Simulation summary

GaAlNAs [P3m1], neutral Ga-on-N antisite, 36-atom cell, from the pure elements; DFT (PBEsol); defect formation energy 1.90 eV
Janus SnSSe [P3m1], 2D slab, 2L; revTPSS (remark: doubtful); electron affinity 5.07 eV
Au2AgSn [P-6m2], (11-20) face, 4.2 Å thick film; PBEsol+D3(BJ); density of states within about 0.2 eV of the Fermi level 0.491 states/eV per atom
Bi2FeRuO6 [R3]; DFT (PBE); volume 12.8 Å³/atom
α-WSi2, neutral C interstitial defect (C_i), 27-atom supercell; DFT (r2SCAN); density of states within about 0.4 eV of the Fermi level 0.134 states/eV per atom
MoFe2B4 [Immm], (001) surface, 6.3 Å film; WC; work function 4.32 eV
CdSnTe3 [R3m]; DFT (PBE); energy of formation -0.17 eV/atom
MgHg2S3 [P3m1], (11-20) face, 6.2 Å thick film; DFT (r2SCAN); ionization energy 5.97 eV
orthorhombic perovskite BaTiO3; DFT (PBE); lattice constant a 3.982 Å; lattice constant b 5.807 Å; lattice constant c 5.859 Å; vs measured: a = 3.99, b = 5.669, c = 5.682 Å (diffraction, on the paper's own axes)
Cu2As [P4/nmm], (1 0 0) face, 5.6 Å thick film; DFT (PBEsol); work function 4.83 eV
alpha-LiH2N, C substitutional on N (C_N), 12.5% C doping; HSEsol; calculated gap between filled and empty levels 3.059 eV; net spin moment of the cell 1 μB; largest spin moment on one atom 0.407 μB
HfZrTi2Ge2Si6 [C2]; DFT (PBEsol); energy of formation -0.59 eV/atom
PdPt3 [Pm-3m]; DFT (PBE); shear modulus (Hill average) 59.09 GPa; Young's modulus (Hill average) 163.3 GPa; highest zone-centre vibration of the computed cell 196.3 cm⁻¹; Drude plasma energy (mean over directions) 7.441 eV; resistivity times mean free path, ρλ (mean over directions) 4.206 10⁻¹⁶ Ω m²; Poisson's ratio (Hill average) 0.382
rhombohedral Bi, (11-20) face, 13.8 Å thick film; PBE+D4; work function 3.93 eV; vs measured: Bi (R-3m): work function 4.35 eV (polycrystal)
ScInO3 [R3c]; DFT (PBE); hole mass (harmonic mean over directions) 1.805 m_e; shear modulus (Hill average) 67.74 GPa; Young's modulus (Hill average) 178.2 GPa; highest zone-centre vibration of the computed cell 606.1 cm⁻¹; energy of mixing from In2O3 and Sc2O3 in the R-3c structure 20.47 meV/atom; Poisson's ratio (Hill average) 0.316
chalcopyrite LiInTe2 [I-42d], (1 1 0) face, 4.6 Å thick film; HSE06@PBE; ionization energy 6.01 eV